DFT results

DFT (PBE) run on rutile HfO2 (space group P42/mnm), +1% biaxial strain in the (001) plane (remark: without LO-TO splitting) finished: top zone-centre optical mode = 759 cm-1; vs lab value: unstrained HfO2 (P21/c): highest zone-centre phonon = 773 cm⁻¹ (Raman scattering)
DFT (r2SCAN) run on alpha-Ti, (0001)-plane biaxial strain: +1.6% finished: mean density of states in a window of roughly ±0.2 eV centred on EF = 0.843 states/eV per atom, mean Fermi velocity ⟨vF⟩ = 3.370 10⁵ m/s
DFT (PBEsol) run on ScSbSe2Te, sheet (remark: doubtful) finished: VBM depth below vacuum = 6.0 eV
DFT (LDA) run on GeSe, sheet, +1.5% biaxial strain in its plane finished: calculated lowest direct bandgap = 0.968 eV
HSE06@PBE run on GaS, 2D sheet, +0.75% in-plane uniaxial strain perpendicular to the shortest lattice vector finished: VBM depth below vacuum = 6.8 eV
DFT (r2SCAN) run on HfTi2V3N6 (space group C2/m) finished: mean density of states in a window of roughly ±0.4 eV centred on EF = 0.550 states/eV per atom
MACE-MPA-0 (machine-learned potential) run on Mo3Pd (space group Pm-3m) finished: volume = 16 Å³ per atom
DFT (LDA) run on ordered Mg0.5Cd0.5Te (space group P3m1), +1.5% [11-20] uniaxial strain finished: unit-cell parameter a = 4.521 Å, c = 7.368 Å, density = 4.936 g/cm³, average nearest-neighbor distance ⟨dNN⟩ = 2.769 Å, minimum first-shell distance around Cd = 2.784 Å, maximum first-shell bond length around cadmium = 2.791 Å